Simulation summary

- monoclinic SrRaSTe (space group P2/m, #10), Pm order with 67% unlike pairs: OFR2 (remark: doubtful: it includes the strain energy of another functional's geometry) energy relative to the R3m order 38.72 meV/atom
- cubic Laves phase Ir2Ca: GGA-PBEsol volume 17.5 Å³/atom
- trigonal Al4Ga2As3Sb3 (space group P3m1, #156): r2SCAN+D3(BJ) onset of strong absorption (10 per μm) 2.240 eV, reflectance at 589 nm 34.76 %, refractive index at 589 nm 3.839, extinction coefficient at 589 nm 0.351, refractive index at 193 nm 1.135, extinction coefficient at 193 nm 2.567
- monoclinic C6H4S4 (space group P2_1/c, #14): rVV10 (remark: without LO-TO splitting) highest zone-center phonon frequency 3140 cm-1
- c-titanium disulfide, +1% biaxial strain in the (110) plane: GGA-PBEsol volume 18.8 Å³/atom; vs expt.: unstrained TiS2 (C2/m): volume 39.12 Å³/atom (diffraction)
- tetragonal Al6MoNb (space group P4/mmm, #123), -1.5% uniaxial strain along [001]: r²SCAN volume 15.2 Å³/atom
- orthorhombic ordered ZrS1.5Se0.5 (space group Fmm2, #42): GFN1-xTB (tight binding) volume 19.5 Å³/atom
- Al4B3P7 (space group Imm2): SCAN (remark: doubtful: it includes the strain energy of another functional's geometry) formation energy -0.42 eV/atom